First-principles data

With PBEsol, we obtain for rhombohedral LaRu₂FeO₆ (R3) a D(E) averaged from about 0.2 eV below to about 0.2 eV above EF of 0.529 states/eV per atom, a spin polarization near the Fermi level of 68.64 % and a maximum local spin moment of 3.602 μ_B. Calculations on monoclinic TiO (C2/m) with PBE yield a shortest O–X distance (X in the first shell) of 1.994 Å and a maximum first-shell bond length around oxygen of 2.148 Å. Calculations on CuGaCd (Pmmm) with PBEsol yield a D(E) averaged from about 0.2 eV below to about 0.2 eV above EF of 0.311 states/eV per atom and an average Fermi velocity of 10.47 10⁵ m/s. With r²SCAN, we obtain for tetragonal Zr₂SnHfO₈ (I4̄2m) (at the lattice parameters of Zr₂SnGeO₈) a c11 of 495.6 GPa, a c12 of 170.3 GPa, a c13 of 113.8 GPa, a c33 of 354.9 GPa and a c44 of 38.46 GPa. Calculations on a sheet of MoSe2 (+1.2% uniaxial strain in its plane, at right angles to a shortest lattice vector) with SevenNet-0 (machine-learned potential) yield an E_strain of 0.900 meV per atom and a uniaxial stress (tension positive) of 0.759 N/m. With PET-OMat-S+D3(BJ) (machine-learned potential), we obtain for rhombohedral BiSb₃Te₆ (R3m) (-0.75% (0001) biaxial strain) a mean atomic volume of 32.3 Å³/atom. Calculations on orthorhombic HfSn₂SiO₈ (Pmmm) (-1% (001) biaxial strain) with PBE yield a CBM effective mass of 0.30 m₀. With PBE, we obtain for Ba2N (R-3m) a D(E) averaged from about 0.2 eV below to about 0.2 eV above EF of 0.613 states/eV per atom, an average Fermi velocity of 2.806 10⁵ m/s, a Drude ħω_p (rms average over x, y and z) of 2.076 eV, a basal-plane Drude plasma energy ħω_p of 2.477 eV, an intraband plasma frequency ωp (E ∥ c) of 0.814 eV and a direction-averaged resistivity scaling figure of merit (ρ0λ) of 34.38 10⁻¹⁶ Ω m². Calculations on cubic MgS (magnesium monosulfide) (F4̄3m) with PET-OMat-S (machine-learned potential) yield a bulk modulus K of 55 GPa. Experimentally, MgS (Fm-3m) has a bulk modulus of 78.9 GPa. With PBEsol, we obtain for cubic BaSnO₃ (barium metastannate) (Pm3̄m) (at the lattice parameters of BaFeO₃) a shear modulus (VRH average) of 153.3 GPa, an E_Hill of 397.8 GPa, a c11 of 595.5 GPa, a c12 of 193.7 GPa and a c44 of 127.8 GPa. In experiments on unstrained BaSnO3 (Pm-3m), the shear modulus is 99.9 GPa (polycrystal, 95% dense, ultrasonic pulse-echo). In experiments on unstrained BaSnO3 (cubic, Pm-3m), the Young's modulus is 244 GPa (ceramic, 298 K, about 95% dense). Calculations on monoclinic In₂GaAlN₄ (Cm) (uniaxially strained by +2% along [100], zero transverse strain) with HSE06@PBE yield a calculated Eg^dir of 1.611 eV. With r²SCAN, we obtain for monoclinic ThTi₂O₆ (thorium titanate) (C2/c) (+0.5% strain applied along the [010] axis) an ε(0) of 34.5.